Simulation summary

crystal & symmetry & system & theory & remark & result & experiment \\
\hline
KAgO$_{2}$ & C2/c & - & r²SCAN+D4 & - & volume 19.3 Å3/atom & - \\
Al$_{3}$InAsSb$_{3}$ & Cm & - & r2SCAN meta-GGA & - & average bond length from In to its 4 closest atoms 2.773 Å; average bond length from Al to its 4 closest atoms 2.626 Å & - \\
RbGaH$_{4}$ & F$\bar{4}$3m & - & vdW-DF-cx & - & volume 17.8 Å3/atom & - \\
BaSrHfS$_{4}$ & P2$_{1}$/m & - & r2SCAN meta-GGA & - & heat of formation -2.15 eV/atom & - \\
Ba$_{2}$TlVO$_{6}$ & I4/m & - & rVV10 & - & volume 14.5 Å3/atom & - \\
1T-HfSe$_{2}$ & P$\bar{3}$m1 & [1$\bar{1}$00], [0001] shear strain component = +3% & HSE06+D3 & - & theoretical minimum direct energy gap 2.213 eV; strain energy 0.424 meV atom⁻¹; shear stress σ$_{s}$ 0.167 GPa & unstrained HfSe2 (1T, P-3m1): smallest direct gap 2.02 eV (reflectivity) \\
HfZnAl$_{2}$ & I4/mmm & - & PBEsol+SOC & - & density of states within about 0.2 eV of the Fermi energy 0.672 states/eV per atom; avg. Fermi velocity v$_{F}$ 4.701 10⁵ m/s & - \\
Fe3Ge & Pm-3m & +1.6% biaxial strain in the (001) plane, other dimensions held & PBEsol+DMFT & - & largest screened d-shell local moment in the paramagnetic phase 1.942 μB; instantaneous d-shell moment (maximum over sites) 2.407 μB & - \\
In5N2P2As & Imm2 & - & DFT (PBEsol) & - & bulk modulus K 83 GPa & - \\
GaAl$_{2}$PBi$_{2}$ & Imm2 & - & DFT (PBEsol) & - & heat of formation -0.04 eV/atom & - \\
Na$_{2}$TlBiIBr$_{5}$ & P1 & - & PBEsol+D3(BJ) & doubtful: it includes the strain energy of another functional's geometry & heat of formation -1.25 eV/atom & - \\
CaInFeF$_{6}$ & P312 & - & DFT (PBEsol) & - & c$_{33}$ 23.00 GPa; c$_{44}$ 9.96 GPa; largest local spin magnetic moment μ$_{spin}$ 4.011 μB; Poisson's ratio (Voigt–Reuss–Hill average) 0.341; polycrystalline longitudinal sound velocity 3.469 km/s; polycrystalline transverse sound velocity 1.702 km/s & - \\
Cs$_{2}$RbKCl$_{4}$ & P2/m & - & r2SCAN meta-GGA & doubtful & direction-averaged hole mass m$_{h}$ (harmonic mean) 2.084 m_e & - \\
AuTaF$_{6}$ & P4$_{2}$/mcm & - & r2SCAN meta-GGA & doubtful & direction-averaged hole mass m$_{h}$ (harmonic mean) 2.427 m_e & - \\
MgMn$_{3}$OTe$_{3}$ & C2 & - & HSE06 hybrid DFT & - & net magnetic moment μ 0.00 μB/atom & - \\
Fr$_{2}$Rb$_{3}$KH$_{6}$ & Cm & - & PET-MAD-S 1.6 (machine-learned potential) & - & bulk modulus K 13 GPa & - \\
NaScS$_{2}$ & P$\bar{3}$m1 & - & r2SCAN meta-GGA & - & density 2.692 g/cm3; average nearest-neighbor distance 2.672 Å; lattice constant a 3.731 Å; lattice parameter c 6.756 Å; mean Na-site bond distance (CN = 6) 2.886 Å & - \\
ordered Sc$_{0.5}$Ga$_{0.5}$N & R$\bar{3}$m & uniaxial [11$\bar{2}$0] strain of +1.6% & DFT (PBEsol) & - & theoretical minimum direct energy gap 2.830 eV & - \\
Ba2PbO4 & Pbam & - & r2SCAN meta-GGA & - & softest optical mode frequency at q = 0 (negative if unstable) 57.95 1/cm & - \\
L12 MnPd3 & Pm-3m & - & DFT (PBEsol) & - & heat of formation -0.18 eV/atom & - \\
PtAu$_{2}$Cu & Cmmm & - & MS2 & - & theoretical E$_{gap}$ 0.00 eV & - \\
InTe & P$\bar{3}$m1 & - & rVV10 & - & softest optical mode frequency at q = 0 (negative if unstable) 31.16 1/cm & - \\
In$_{3}$AlAs$_{3}$P & R3m & - & rVV10 & doubtful: it includes the strain energy of another functional's geometry & heat of formation -0.25 eV/atom & - \\
Ga$_{5}$P$_{3}$AsSb & R3m & - & PET-MAD-S 1.6 (machine-learned potential) & - & softest optical mode frequency at q = 0 (negative if unstable) 44.31 1/cm; κ$_{l}$,avg (300 K) 21.19 W/mK; lattice thermal conductivity perpendicular to the c axis at 300 K 25.28 W/mK; lattice thermal conductivity parallel to c (300 K) 13.03 W/mK; mean phonon thermal conductivity κ$_{ph}$ at 300 K, excluding phonon-isotope scattering 21.77 W/mK & - \\
wurtzite InAs & P6$_{3}$mc & +1.6% axial strain along [0001] at fixed cross-section & vdW-DF2 & - & strain energy 1.897 meV atom⁻¹; uniaxial tensile stress (negative in compression) 1.200 GPa & - \\
InGa$_{3}$AlSb$_{5}$ & Imm2 & - & PET-OMat-S (machine-learned potential) & - & softest optical mode frequency at q = 0 (negative if unstable) 38.28 1/cm; κ$_{l}$,avg (300 K) 10.53 W/mK; mean phonon thermal conductivity κ$_{ph}$ at 300 K, excluding phonon-isotope scattering 10.62 W/mK & - \\
CoNiCuAl$_{2}$ & P3m1 & - & OFR2 & - & heat of formation -0.26 eV/atom & - \\
Cs2Na2HgP2 & R-3m & - & r2SCAN meta-GGA & - & softest optical mode frequency at q = 0 (negative if unstable) 36.76 1/cm & - \\
Zr$_{2}$PdAuCu$_{2}$In$_{2}$ & P$\bar{4}$m2 & - & HSE06 hybrid DFT & - & volume 17.6 Å3/atom & - \\
TiMoGe & Pmm2 & - & SevenNet-0 (machine-learned potential) & - & volume 15.7 Å3/atom & - \\
Ir$_{2}$PdCd$_{3}$ & Cmmm & - & HSE06 hybrid DFT & - & density of states within about 0.2 eV of the Fermi energy 0.342 states/eV per atom & - \\
Ag$_{8}$SF$_{6}$ & R$\bar{3}$ & +0.5% isotropic strain within the (10$\bar{1}$0) plane & DFT (PBEsol) & doubtful: the gap is so narrow that the bands may be crossed or inverted & theoretical minimum direct energy gap 0.270 eV & - \\